DFT results

At the SOGGA level, TaNbCr$_3$Co (P2/c) (2 + 2 superlattice) shows a magnetization M of 0.09 μ_B/atom. According to optB88-vdW+U, Gd$_2$BiO$_2$ (I4/mmm) has a magnetization M of 2.80 μ_B/atom. According to GGA-PBEsol, Ru$_3$Co$_2$Cu (P3m1) has a magnetization M of 0.53 μ_B/atom. According to rSCAN, Fe$_2$PtPdSi$_2$ (P4mm) has a magnetization M of 0.65 μ_B/atom. At the GGA-PBEsol level, FeNi$_2$ (P-3m1) shows a magnetization M of 1.24 μ_B/atom. In experiments on FeNi2 (alloy, Fm-3m), the saturation moment per atom is 1.444 μB (2 K, SQUID). At the r2SCAN meta-GGA level, Ir3PtNi2 (P3m1) shows a magnetization M of 0.36 μ_B/atom. According to GGA-PBEsol, LaYCo2Bi4 (P4mm) (1 + 1 superlattice) has a magnetization M of 0.23 μ_B/atom. At the r2SCAN meta-GGA level, ZrMnGaC (P-6m2) shows a magnetization M of 0.62 μ_B/atom.